| compound | space group | case | measured | functional | remark | result |
|---|---|---|---|---|---|---|
| orthorhombic nickel germanide (NiGe) | Pmmn | - | - | DFT-PBE | - | density of states within about 0.2 eV of the Fermi level 0.327 states/eV per atom; mean Fermi velocity 5.829 10⁵ m/s |
| rock salt nickel monoxide | - | (110) surface, 4.4 Å film | - | DFT-PBEsol | not the ground state | density of states within about 0.2 eV of the Fermi level 0.611 states/eV per atom |
| NaCl-type hafnium monocarbide | - | S$_{\mathrm{C}}$, 1 in 27 | - | DFT-r2SCAN | - | lattice constant a 4.662 Å; mean distance from the doped site to its 6 nearest neighbours 2.471 Å; change in volume per atom 1.411 % |
| trigonal CsInMoWO$_8$ | P3m1 | neutral v$_{\mathrm{O}}$ (site 2 of 4), 36-atom cell, from the pure elements | - | DFT-PBEsol | doubtful: it includes the strain energy of another functional's geometry | defect formation energy 4.82 eV |
| trigonal Mo$_2$SSe$_3$ | P3m1 | neutral v$_{\mathrm{Mo}}$ (next to 3 S and 3 Se), 24-atom cell | - | DFT (LDA) | - | net spin moment of the cell 0.000 μB; largest spin moment on one atom 0.000 μB |
| Ge$_2$AsP | - | atomically thin sheet | - | DFT (LDA) | - | ionization energy 5.64 eV |
| cubic CsKAgGaF$_6$ | F$\bar{4}$3m | - | - | DFT-PBE | - | density 4.469 g/cm³; mean distance to the nearest neighbour 2.233 Å; lattice constant a 8.832 Å; mean distance from Cs to its 12 nearest neighbours 3.134 Å; mean distance from K to its 12 nearest neighbours 3.134 Å |
| anatase-type ZrO2 | I41/amd | (001) surface, 5.4 Å film | bulk ZrO2 (P21/c): band gap = 5.5 eV | DFT-PBE | - | calculated band gap 3.53 eV |
| cubic Ag$_4$BrCl$_3$ | Pm$\bar{3}$m | - | - | DFT-PBEsol | doubtful: it includes the strain energy of another functional's geometry | energy of mixing from AgCl and AgBr in the Fm-3m structure 4.503 meV/atom |
| rhombohedral K$_2$CaC$_2$O$_6$ | R$\bar{3}$m | Ba$_{\mathrm{K}}$, 1 in 8 | - | WC | - | substitution energy 0.59 eV |
| cubic Hf$_4$CN$_3$ | Pm$\bar{3}$m | - | - | DFT-PBE | doubtful | density of states within about 0.4 eV of the Fermi level 0.254 states/eV per atom |
| hexagonal TaMoS$_2$Se$_2$ | P$\bar{6}$m2 | Sb$_{\mathrm{S}}$, under -3% of biaxial strain in the (0001) plane (on the ordered crystal's own axes), 1 in 8 | - | PBE+D3(BJ) | - | substitution energy 2.17 eV |